{"formula": "Pt2Ni2GeSi3", "sg": "Pm", "case": "-1.6% biaxial strain in the (010) plane", "xc": "PBEsol", "mean atomic volume [Å³ per atom]": 13.6}
{"formula": "trigonal Al₂InN₄Sc", "sg": "P3m1", "case": "biaxially strained by -2% in the (101̄0) plane", "xc": "PBEsol", "mean atomic volume [Å³ per atom]": 12.3}
{"formula": "Ta3Co8Al", "sg": "C2/m", "case": "at 4.5 GPa", "xc": "PET-OMat-S (machine-learned potential)", "mean atomic volume [Å³ per atom]": 12.1}
{"formula": "tetragonal NbSe₅Ta", "sg": "I4mm", "xc": "PBEsol", "mean atomic volume [Å³ per atom]": 38.8}
{"formula": "orthorhombic BGaNP", "sg": "Pmn2₁", "xc": "PBEsol", "mean atomic volume [Å³ per atom]": 11.6}
{"formula": "tetragonal HfN₅Nb₂Zr₂", "sg": "I4mm", "xc": "PBEsol", "mean atomic volume [Å³ per atom]": 11.2}
{"formula": "ReO3-type tungsten trioxide", "xc": "PBEsol", "mean atomic volume [Å³ per atom]": 13.6, "experiment": "WO3 (P21/c): volume 13.24 Å³/atom (diffraction)"}
{"formula": "rhombohedral B₂Fe₂O₇Sr", "sg": "R32", "xc": "PBE+U", "mean atomic volume [Å³ per atom]": 15.7}
{"formula": "Ti4O5", "sg": "I4/m", "xc": "PET-OMAD-S (machine-learned potential)", "mean atomic volume [Å³ per atom]": 9.8}
{"formula": "NaYIr5Ag5", "sg": "Cmm2", "case": "at 12 GPa", "xc": "MACE-MPA-0 (machine-learned potential)", "mean atomic volume [Å³ per atom]": 17.7}
{"formula": "trigonal Sr₂Te₆TiV", "sg": "P3̄m1", "xc": "PBEsol", "mean atomic volume [Å³ per atom]": 28.8}
{"formula": "LuFeTe3", "sg": "Pm-3m", "xc": "PBE", "mean atomic volume [Å³ per atom]": 27.3}
{"formula": "monoclinic Ni₃RuSi₄", "sg": "Pm", "xc": "GFN1-xTB (tight binding)", "mean atomic volume [Å³ per atom]": 14.2}
{"formula": "triclinic ordered BaSi₁.₅Ge₀.₅", "sg": "P1̄", "xc": "SevenNet-0 (machine-learned potential)", "mean atomic volume [Å³ per atom]": 27.1}
{"formula": "BaAl2Si2", "sg": "Pnma", "case": "-0.75% biaxial strain in the (001) plane", "xc": "PET-OMAD-S (machine-learned potential)", "mean atomic volume [Å³ per atom]": 22.6, "experiment": "unstrained BaAl2Si2 (Pnma): volume 23.16 Å³/atom (298 K, diffraction)"}
{"formula": "WC-type molybdenum phosphide", "case": "biaxially strained by +2% in the (101̄0) plane", "xc": "PBE", "mean atomic volume [Å³ per atom]": 14.9, "experiment": "unstrained MoP (P-6m2): volume 14.35 Å³/atom (diffraction)"}